[r2SCAN] RuCuP (#216) (remark: without LO-TO splitting): highest zone-center phonon = 361 cm-1
[SevenNet-0 (machine-learned potential)] Ga7AlN5As3 (P3m1), -3% biaxial strain in the (0001) plane (remark: without LO-TO splitting): highest zone-center phonon = 463 cm-1
[HSE06] LuIn2AuO6 (#2) (remark: without LO-TO splitting): highest zone-center phonon = 677 cm-1
[PBEsol] CdHgZn2Te4 (#160) (remark: without LO-TO splitting): highest zone-center phonon = 184 cm-1
[PBEsol] thallium tantalum selenide (#217), lattice parameters set to Tl3TaS4 values (remark: without LO-TO splitting): highest zone-center phonon = 278 cm-1
[HSE06] chalcopyrite AgInSe2 (I-42d), -4.5% uniaxial strain along [110] (remark: without LO-TO splitting): highest zone-center phonon = 213 cm-1 [observed: unstrained AgInSe2 (I-42d): highest zone-centre phonon 219 cm⁻¹ (single crystal, polarised far-infrared reflectivity at room temperature)]
[r2SCAN] Rb3LuBr6 (#148) (remark: without LO-TO splitting): highest zone-center phonon = 168 cm-1
[r2SCAN] Ga4BP4Sb (#160), pressure: 9 GPa (remark: without LO-TO splitting): highest zone-center phonon = 615 cm-1
[PBEsol] RbTcF6 (Fm-3m) (remark: without LO-TO splitting): highest zone-center phonon = 660 cm-1
[HSE06] Zr2Si (I4/mcm), +0.8% biaxial strain in the (001) plane (remark: without LO-TO splitting): highest zone-center phonon = 333 cm-1
[PBEsol] Hf2WAl3 (R-3m), +3% uniaxial strain along [0001], other dimensions held (remark: without LO-TO splitting): highest zone-center phonon = 485 cm-1
[r2SCAN] ZrCu2Hg (#225), lattice parameters set to ZrCu2Zn values (remark: without LO-TO splitting): highest zone-center phonon = 236 cm-1
[PET-OMat-S (machine-learned potential)] In5N4As (#44) (remark: without LO-TO splitting): highest zone-center phonon = 518 cm-1
[LDA] AuIn2 (Fm-3m) (remark: without LO-TO splitting): highest zone-center phonon = 139 cm-1
[HSE06] HgScAu2Si2 (#187) (remark: without LO-TO splitting): highest zone-center phonon = 327 cm-1
[MACE-MPA-0 (machine-learned potential)] Ga3NAs2 (P3m1) (remark: without LO-TO splitting): highest zone-center phonon = 517 cm-1
[PBEsol] MgCdZnS3 (#1) (remark: without LO-TO splitting): highest zone-center phonon = 351 cm-1
[r2SCAN] BaCa3Zn4Ge4 (#12), -1.6% [001] uniaxial strain (remark: without LO-TO splitting): highest zone-center phonon = 244 cm-1
[PBEsol] Lu2CoNi3 (R-3m) (remark: without LO-TO splitting): highest zone-center phonon = 296 cm-1
[MACE-MPA-0 (machine-learned potential)] InSnCu4 (#216), lattice parameters set to InNbCu4 values (remark: without LO-TO splitting): highest zone-center phonon = 314 cm-1
[PBEsol] Lu2PtAl (#38) (remark: without LO-TO splitting): highest zone-center phonon = 301 cm-1
[HSE03] YOs2GeAs (#107) (remark: without LO-TO splitting): highest zone-center phonon = 299 cm-1
[r2SCAN] Pd5Ge (#12) (remark: without LO-TO splitting): highest zone-center phonon = 239 cm-1
[HSE06] Ti3Sn (#221), +1% [111] uniaxial strain (remark: without LO-TO splitting): highest zone-center phonon = 261 cm-1